* monoclinic ScIn$_{2}$SiTe$_{2}$ (C2/c), 1 GPa: SOGGA11 V/N 26.1 Å³/atom
* tetragonal AuCu$_{2}$Li (I$\bar{4}$m2): PET-OMAD-S (machine-learned potential) V/N 12.9 Å³/atom
* monoclinic CuV$_{3}$O$_{8}$ (C2/m): SevenNet-l3i5 (machine-learned potential) V/N 12.9 Å³/atom
* CSi5 (R32), +0.5% biaxial strain in the (0001) plane: N12 V/N 15.4 Å³/atom
* CoCuAl (I4mm), -0.75% uniaxial strain along [100]: PET-OMat-S (machine-learned potential) V/N 11.9 Å³/atom
* orthorhombic UIrSi (Pnma): DFT (PBEsol) V/N 17.3 Å³/atom
* tetragonal OsSn$_{2}$ (I4/mcm), -3% uniaxial deformation along [100]: DFT (PBEsol) V/N 19.2 Å³/atom
* thoreaulite (Ta$_{2}$SnO$_{6}$), (010) in-plane biaxial strain of -4.5%: PET-OMAD-S (machine-learned potential) V/N 12.2 Å³/atom; vs experiment: unstrained Ta2SnO6 (Cc): volume = 12.85 Å³/atom (diffraction)
* monoclinic Ti$_{2}$W$_{3}$Ni (C2), 6 GPa: MACE-MPA-0 (machine-learned potential) (remark: doubtful) V/N 15.1 Å³/atom
* Zr6C (P-31m): DFT (PBEsol) V/N 20.4 Å³/atom
* rhombohedral Nb$_{6}$Pt$_{7}$ (R$\bar{3}$m): r2SCAN meta-GGA V/N 16.7 Å³/atom
* trigonal HfTiPtS$_{6}$ (P3m1): rev-vdW-DF2 V/N 19.9 Å³/atom
* tetragonal Sr$_{4}$Zr$_{3}$O$_{10}$ (I4/mmm), +3% uniaxial deformation along [100]: r2SCAN meta-GGA V/N 15.1 Å³/atom
* orthorhombic BeHg$_{4}$Se$_{3}$S$_{2}$ (Imm2): r2SCAN meta-GGA V/N 25.4 Å³/atom
* orthorhombic CdMg$_{3}$S$_{4}$ (Pmm2): DFT-LDA V/N 22.3 Å³/atom
* Rb2PdSSe (Imm2): HSE06 hybrid DFT V/N 28.2 Å³/atom
* orthorhombic IrGa (Pnma): optB88-vdW V/N 15.3 Å³/atom; vs experiment: IrGa (Pm-3m): volume = 13.55 Å³/atom (diffraction)
* Ag4SnGeSe2Te4 (Cm): PET-MAD-S 1.6 (machine-learned potential) V/N 30.5 Å³/atom
* C18H8N4O2 (C2/m), +2% uniaxial strain along [100]: rVV10 V/N 9.6 Å³/atom; vs experiment: unstrained C18H8N4O2 (C2/m): volume = 10.04 Å³/atom (296 K, diffraction)
* monoclinic AsSb (C2/m): r²SCAN+rVV10 V/N 26.3 Å³/atom; vs experiment: AsSb (R-3m): volume = 25.35 Å³/atom (diffraction)
* Sr2CuO2Cl2 (I4/mmm): PET-OMat-S (machine-learned potential) V/N 18.3 Å³/atom; vs experiment: volume = 17.63 Å³/atom (diffraction)
* monoclinic ZrNbSe$_{4}$ (P2/m), +1.5% uniaxial deformation along [001]: rev-vdW-DF2 V/N 23.3 Å³/atom
* Pb4MgS3Se2 (I4mm): HSE06 hybrid DFT V/N 26.3 Å³/atom
* trigonal Ti$_{3}$S$_{4}$Te$_{2}$ (P$\bar{3}$m1), (0001) in-plane biaxial strain of -1.5%: rev-vdW-DF2 V/N 20.9 Å³/atom